{"compound": "In8PAs6Sb", "space_group": "Cm, No. 8", "system": "neutral Sb antisite on the As site (site 5 of 6), 32-site supercell", "method": "HSE06", "calculated widest gap near the Fermi level [eV]": 0.257, "calculated gap between filled and empty levels [eV]": 0.257}
{"compound": "Zr-Pt-Cu compound Zr4PtCu", "space_group": "P4/mmm, No. 123", "system": "neutral missing Cu atom, pure-element reservoirs, 24-atom supercell", "method": "HSE06", "remark": "doubtful: it includes the strain energy of another functional's geometry", "formation energy [eV]": 1.26}
{"compound": "PbSnS3 (lead tin sulfide)", "space_group": "Pnma, No. 62", "system": "(010)-oriented surface, 7.8 Å thick", "method": "HSE06", "ionization energy [eV]": 6.61}
{"compound": "In2Ga4AlSb7 (indium gallium aluminum antimonide)", "space_group": "Imm2, No. 44", "system": "neutral Al antisite on the In site, 28-site supercell", "method": "HSE12s", "calculated widest gap near the Fermi level [eV]": 0.809, "calculated gap between filled and empty levels [eV]": 0.809}
{"compound": "K2Pb2Ge2O7(10-10) slab", "space_group": "P-3, No. 147", "system": "15.0 Å thick", "method": "r²SCAN+rVV10", "electron affinity [eV]": 2.17}
{"compound": "TiCoSi4", "space_group": "R-3m", "system": "(11-20) surface, 7.2 Å film", "method": "r2SCAN", "mean distance to the nearest neighbour [Å]": 2.299, "distance between the film's outermost nuclei [Å]": 5.499, "shortest distance between two atoms [Å]": 2.225}
{"compound": "Au-Cu-Sn compound Au2CuSn4", "space_group": "C2/m, No. 12", "system": "(001)-oriented surface, 17.6 Å thick", "method": "r2SCAN", "calculated band gap [eV]": 0.00}
{"compound": "Rh-Ni compound RhNi3", "space_group": "I4/mmm, No. 139", "system": "(100)-oriented surface, 3.5 Å thick", "method": "HSE06", "remark": "doubtful: it includes the strain energy of another functional's geometry", "surface energy [J/m2]": 1.76}
{"compound": "Pt4GaSn", "space_group": "P4/mmm", "method": "HSE06", "density of states within about 0.4 eV of the Fermi level [states/eV per atom]": 0.276}
{"compound": "Ti2V2C3 (titanium vanadium carbide)", "space_group": "C2/m, No. 12", "system": "(001)-oriented surface, 4.9 Å thick", "method": "PBEsol", "mean distance to the nearest neighbour [Å]": 1.989, "distance between the film's outermost nuclei [Å]": 3.281, "shortest distance between two atoms [Å]": 1.908}
{"compound": "AcHBrI", "space_group": "R3m, No. 160", "system": "Cl substituting for Br, 1 of 7 replaced", "method": "rev-vdW-DF2", "substitution energy [eV]": -0.32}
{"compound": "Mg-Y-Pt compound MgYPt2", "space_group": "P4/mmm, No. 123", "system": "(110)-oriented surface, 9.8 Å thick", "method": "HSE12+SOC", "work function [eV]": 3.72}
{"compound": "GaAlSTeSe", "space_group": "P1, No. 1", "method": "r2SCAN", "density [g/cm³]": 4.161, "mean distance to the nearest neighbour [Å]": 2.339, "lattice constant a [Å]": 6.800, "lattice constant b [Å]": 6.833, "lattice constant c [Å]": 6.916, "mean distance from Se to its 3 nearest neighbours [Å]": 2.462}
{"compound": "Na3TaS4 (sodium tantalum sulfide)", "space_group": "I-42m, No. 121", "system": "(100)-oriented surface, 12.3 Å thick", "method": "HSE06", "electron affinity [eV]": 3.01}
{"compound": "WInO4 (tungsten indium oxide)", "space_group": "Cmmm, No. 65", "system": "(010)-oriented surface, 3.5 Å thick", "method": "HSEsol", "density of states within about 0.2 eV of the Fermi level [states/eV per atom]": 0.480}
{"compound": "Al2B4AsP3Sb2", "space_group": "Cm, No. 8", "method": "PBEsol", "remark": "doubtful", "mean electron effective mass [m_e]": 0.44}
{"compound": "Ca-Au-Ga compound Ca3Au2Ga7", "space_group": "C2/m, No. 12", "system": "Hf substituting for Ca (16-fold site), 1 of 9 replaced", "method": "PBEsol", "density of states within about 0.4 eV of the Fermi level [states/eV per atom]": 0.351}
{"compound": "rocksalt ScN", "space_group": "Fm-3m, No. 225", "system": "neutral missing Sc atom, 32-site supercell", "method": "rev-vdW-DF2", "remark": "doubtful: a missing or small moment may come from starting with too little spin, or none", "density of states within about 0.4 eV of the Fermi level [states/eV per atom]": 0.266}
{"compound": "Hf-Fe compound Hf4Fe", "space_group": "I4/m, No. 87", "system": "(100)-oriented surface, 7.7 Å thick", "method": "PBEsol+DMFT", "largest lasting moment of a d shell in the paramagnet [μB]": 0.281, "largest instantaneous moment of a d shell [μB]": 1.734, "mass enhancement of the quasiparticles": 1.122}
{"compound": "ZnSiO3(001) slab", "space_group": "Pnma, No. 62", "system": "9.6 Å thick", "method": "SevenNet-l3i5 (machine-learned potential)", "surface energy [J/m2]": 0.96}
{"compound": "Sc-Rh-Ga compound Sc2Rh3Ga", "space_group": "P-3m1, No. 164", "system": "(10-10)-oriented surface, 3.8 Å thick", "method": "r²SCAN+SOC", "remark": "doubtful: it includes the strain energy of another functional's geometry", "surface energy [J/m2]": 1.97}
{"compound": "Ba2Cu3BiO6 (barium copper bismuth oxide)", "space_group": "P4/mmm, No. 123", "method": "PBEsol", "lowest optical phonon at the zone centre (negative if imaginary) [cm⁻¹]": 50.20}
{"compound": "Co-Ni-Cu compound Co3Ni2Cu5", "space_group": "P3m1, No. 156", "system": "Fe substituting for Cu (site 1 of 5), doped with 20% iron", "method": "HSE06", "density of states within about 0.4 eV of the Fermi level [states/eV per atom]": 0.424, "spin polarisation near the Fermi level [%]": -46.84, "net spin moment of the cell [μB]": 10.23, "largest spin moment on one atom [μB]": 3.179}
{"compound": "Pd-Au-Bi compound PdAuBi6", "space_group": "R-3, No. 148", "method": "HSE06", "calculated band gap [eV]": 0.00}
{"compound": "Mo2PtC", "space_group": "P-3m1", "system": "(10-10) surface, 10.0 Å film", "method": "PBEsol", "calculated band gap [eV]": 0.00}
{"compound": "Ru-Cu-Al compound Ru2CuAl3", "space_group": "Cmmm, No. 65", "system": "(010)-oriented surface, 12.5 Å thick", "method": "vdW-DF-cx", "work function [eV]": 4.70}
{"compound": "SrPdPO5", "space_group": "C2/c", "method": "PBEsol", "density of states within about 0.4 eV of the Fermi level [states/eV per atom]": 0.468}
{"compound": "Mn-Ga-Al compound Mn6Ga5Al", "space_group": "Cmmm, No. 65", "method": "PET-OMat-S (machine-learned potential)", "remark": "without LO-TO splitting", "highest zone-center phonon frequency [cm-1]": 306}
{"compound": "Cu2HgGeSSe3", "space_group": "Cm, No. 8", "system": "Ag substituting for Cu, 1 of 8 replaced", "method": "r2SCAN", "substitution energy [eV]": 0.30}
{"compound": "NdH2O2Cl", "space_group": "P2_1/m, No. 11", "method": "PBEsol", "volume [Å³/atom]": 12.1, "observed": "volume 12.51 Å³/atom (141 K, diffraction)"}
{"compound": "InGa2As2Sb(010) slab", "space_group": "Cm, No. 8", "system": "10.5 Å thick", "method": "WC", "electron affinity [eV]": 3.99}
{"compound": "ScMnGe", "space_group": "P4/nmm", "system": "(001) surface, 13.4 Å film", "method": "LDA", "net magnetic moment [μB/atom]": 0.68}